* rhombohedral InNi₂O₆Sb (R3): DFT-r2SCAN V/N 11.0 Å3/atom
* triclinic Ag₈Hf₄O₃₂P₇Ta (P1): r2SCANh V/N 14.6 Å3/atom
* TiFe31Pd32 (I4/mmm): DFT-r2SCAN V/N 13.7 Å3/atom
* orthorhombic CaCd₂SSe₂ (Cmc2₁): r2SCAN+rVV10 V/N 29.2 Å3/atom
* triclinic In₅Sb₃SnTe (P1): DFT-HSE06 V/N 35.6 Å3/atom
* orthorhombic Sr₄Zr₃O₁₀ (strontium zirconium oxide) (Pbca): DFT-r2SCAN V/N 14.5 Å3/atom
* tetragonal BeSnP₂ (beryllium tin phosphide) (I4̄2d): HSE06+D3 V/N 18.9 Å3/atom
* orthorhombic Ca-Pd-Zn compound CaPdZn (Imma): DFT-r2SCAN V/N 18.8 Å3/atom
* orthorhombic Cl₂CrF (Immm): r2SCAN+U+rVV10 V/N 18.8 Å3/atom
* cubic Mg-Ag-Sn compound Mg₄Ag₃Sn (Im3̄m): DFT-r2SCAN V/N 19.2 Å3/atom
* trigonal GeLiSbSe₃ (P3m1): r2SCAN+rVV10 V/N 22.8 Å3/atom
* hexagonal Zr-Hg compound Zr₅Hg₄ (P6₃/mcm): DFT-r2SCAN V/N 21.8 Å3/atom
* FeB-type BHf: r2SCAN+rVV10 V/N 12.8 Å3/atom
* tetragonal CrTa₂O₆ (chromium tantalum oxide) (P4₂/mnm): r2SCAN+rVV10 V/N 11.1 Å3/atom; vs observed: volume 11.64 Å³/atom (diffraction)
* Sr3MgGa8(SeO3)16 (P1): DFT-HSE06 V/N 13.8 Å3/atom
* hexagonal Hf₆NiSb₂ (hafnium nickel antimonide) (P6̄2m): DFT-r2SCAN V/N 20.5 Å3/atom
* rhombohedral C₄NTi₄W (R3̄m): DFT-r2SCAN V/N 10.0 Å3/atom
* tetragonal Ag₈Al₇GaMg₁₆Te₃₂ (I4̄2m): HSEsol V/N 31.4 Å3/atom
* monoclinic Cs-Hg compound Cs₃Hg₄ (C2/m): r2SCAN+rVV10 V/N 41.7 Å3/atom
* orthorhombic BaCaSi (barium calcium silicide) (Pnma): DFT-r2SCAN V/N 33.0 Å3/atom
* orthorhombic Cu₃S₂Se₂V (Cmm2): DFT-HSE06 V/N 21.5 Å3/atom
* FeAlO(PO4) (P21/c): r2SCAN+U V/N 12.8 Å3/atom
* rhombohedral Co-Sn compound Co₃Sn₂ (R3̄m): DFT-r2SCAN V/N 15.8 Å3/atom
* Mg2Zn (Fm-3m): DFT-r2SCAN V/N 22.0 Å3/atom
* tetragonal B₂CCaRh₂ (I4/mmm): DFT-r2SCAN V/N 12.4 Å3/atom
* tetragonal BrCu₂S (I4̄2d): HSE06+D3 V/N 19.6 Å3/atom
* orthorhombic SrCaSi (strontium calcium silicide) (Pnma): DFT-r2SCAN V/N 30.3 Å3/atom; vs observed: volume 30.63 Å³/atom (diffraction)
* tetragonal Mg-Rh-In compound MgRhIn₄ (I4/mcm): r2SCAN+rVV10 V/N 21.3 Å3/atom
* SbSi3Te6 (P21/m): r2SCAN+rVV10 V/N 28.5 Å3/atom
* triclinic Ca₈Nb₇O₃₂V (P1): DFT-r2SCAN V/N 13.9 Å3/atom
* monoclinic Sc₂Ti₂O₇ (scandium titanium oxide) (C2/m): r2SCAN+U V/N 13.1 Å3/atom
* tetragonal Ca₄ZnO₅ (calcium zinc oxide) (I4): r2SCAN+rVV10 V/N 12.9 Å3/atom